First-principles data

monoclinic NaCdBO3 (space group C2/c) / r2SCAN meta-GGA / density: 4.541 g/cm3 / average nearest-neighbor distance ⟨d_NN⟩: 1.723 Å / lattice parameter a: 5.137 Å / b lattice parameter: 9.266 Å / cell parameter along the c axis: 6.148 Å / lattice parameter β (conventional cell): 103.9 degrees
rhombohedral yttrium indium oxide (YInO3) (space group R32) / r²SCAN+D3(BJ) (remark: without LO-TO splitting) / highest optical phonon frequency at Γ: 599 cm-1 [measured: YInO3 (P63cm): highest zone-centre phonon 611 cm⁻¹ (powder, 295 K, Raman)]
monoclinic Ti4Si3Ge (space group P2/m), uniaxial strain ε = +1.6% along [001] / DFT (PBEsol) / lattice parameter a: 4.268 Å / b lattice parameter: 3.593 Å / cell parameter along the c axis: 7.661 Å / density: 4.935 g/cm3 / average nearest-neighbor distance ⟨d_NN⟩: 2.614 Å / distance from germanium to the closest atom in its first coordination shell: 2.659 Å
t-ZrO2, uniaxial strain ε = +2.4% along [110] / r2SCAN meta-GGA / calculated minimum direct band gap: 4.560 eV [measured: ZrO2 (tetragonal, P42/nmc): smallest direct gap 5.87 eV (film, nanostructure, 5 nm layers in Al2O3 nanolaminate, Al2O3 absorption subtracted, optical transmission and reflection)]
orthorhombic Li-Hf-Zr compound LiHfZr2 (space group Pmm2) / DFT (PBE) / DOS near E_F (about ±0.2 eV): 1.224 states/eV per atom / average Fermi velocity: 2.442 10⁵ m/s
tetragonal In-Ga-Bi compound InGaBi2 (space group P-4m2) / PBE+D3(BJ) (remark: doubtful) / DOS near E_F (about ±0.2 eV): 0.098 states/eV per atom
sulvanite-type Cu3TaSe4, +2.4% axial strain along [111] at fixed cross-section / optB88-vdW / electron band mass: 1.11 mₑ
monoclinic hafnium tantalum carbide (Hf2TaC3) (space group C2/m), C2/m configuration, 44% heteroatomic pairs / MACE-MPA-0 (machine-learned potential) / energy measured from that of the C2/m ordering with an unlike-pair fraction of 50%: -9.792 meV per atom
SrScCu10 (space group P6/mmm), +3% uniaxial strain along [0001], other dimensions held / DFT (PBE) / average nearest-neighbor distance ⟨d_NN⟩: 2.613 Å / distance from strontium to the closest atom in its first coordination shell: 2.935 Å / distance from Sr to its farthest first-shell neighbor: 3.335 Å
tetragonal lanthanum manganese aluminum oxide (La2MnAlO6) (space group P4/mmm) / DFT (PBE) / average volume per atom: 11.5 Å^3/atom
trigonal GaAl2P2Sb (space group P3m1) / r2SCAN meta-GGA / Hill shear modulus: 44.21 GPa / Hill-averaged Young's modulus: 110.5 GPa / single-crystal elastic constant C11: 137.2 GPa / single-crystal elastic constant C12: 41.12 GPa / single-crystal elastic constant C13: 36.25 GPa
VWN2 (space group Imm2), -3% uniaxial strain along [100], other dimensions held / r²SCAN+rVV10 / calculated band gap: 0.00 eV
MgSn7O8 (space group I4mm), +1.8% shear strain between [100] and [001] / PBE+D3(BJ) / E(ε) − E(0): 0.320 meV per atom / shear stress τ: 0.331 GPa
WMoO6, sheet / DFT (PBEsol) / hole conductivity effective mass (directional harmonic mean): 1.189 mₑ
trigonal potassium iridium fluoride (K2IrF6) (space group P-3m1) / DFT (PBEsol) / lowest q = 0 optical phonon frequency ν_opt (minus sign if imaginary): 38.43 cm-1
monoclinic Sn2Sb2SeTe4 (space group Cm) / PET-MAD-S 1.6 (machine-learned potential) / ΔE_f: -0.20 eV per atom
rhombohedral Co-Cu-Al compound CoCuAl2 (space group R3m) / MACE-MPA-0 (machine-learned potential) / bulk modulus B: 124 GPa
monoclinic beryllium cadmium mercury sulfide (BeCd2HgS4) (space group Pm) / DFT (PBE) / hole conductivity effective mass (directional harmonic mean): 0.330 mₑ / Hill shear modulus: 22.03 GPa / Hill-averaged Young's modulus: 58.69 GPa
Ba2SnPbO6 (space group P4/mmm) / DFT (PBEsol) / ΔE_f: -1.98 eV per atom
orthorhombic iron nickel aluminum antimonide (Fe3Ni3AlSb) (space group Amm2), (001) biaxial strain, ε = +1.5% / SevenNet-l3i5 (machine-learned potential) / average volume per atom: 12.7 Å^3/atom
β-InGaO3, (010) biaxial strain, ε = +1.5% / DFT (PBEsol) / average volume per atom: 12.6 Å^3/atom [measured: unstrained InGaO3 (P63/mmc): volume 11.42 Å³/atom (diffraction)]
hexagonal barium strontium chloride (BaSr2Cl6) (space group P-6) / HSE06@PBE / calculated band gap: 5.90 eV
tetragonal B2TaNbO8 (space group I-4m2) / DFT-LDA / lattice parameter a: 6.175 Å / cell parameter along the c axis: 5.457 Å / density: 6.759 g/cm3 / average nearest-neighbor distance ⟨d_NN⟩: 1.555 Å / distance from oxygen to the closest atom in its first coordination shell: 1.460 Å / distance from O to its farthest first-shell neighbor: 1.462 Å
rhombohedral yttrium titanium oxide (YTiO3) (space group R-3c) / DFT (PBE) / ΔE_f: -3.13 eV per atom